Calculated properties

Formula	Symmetry	Theory	Volume [Å3/atom]	observed
Hf12Re5Os4Au5	Cmmm	r2SCAN	17.6	-
LiAgMg2Pd(PO4)2(SO4)	C2/c	r2SCAN+rVV10	10.9	-
Ta2W6CoAl	Pmma	r2SCAN	15.6	-
MgFePd2	I4/mmm	r2SCAN	14.7	-
NaY₂Al₇C₇	P6̄m2, hexagonal	r2SCAN	12.8	-
VMnCo₃Si	R3m, rhombohedral	r2SCAN	11.9	-
PbCd₅O₄(BO₃)₂	Pnma, orthorhombic	r2SCAN	12.6	-
Ir4Si3Sb	P21/c	r2SCAN	15.4	-
WMoO₆	P2₁/m, monoclinic	r2SCAN+rVV10	12.3	-
Fe2P	P-62m	r2SCAN	10.9	volume 11.46 Å³/atom (diffraction)
Cu₃Hg₂Al₂	I4/mmm, tetragonal	r2SCAN	15.8	-
RuRh₇As₄	P4̄3m, cubic	r2SCAN	15.4	-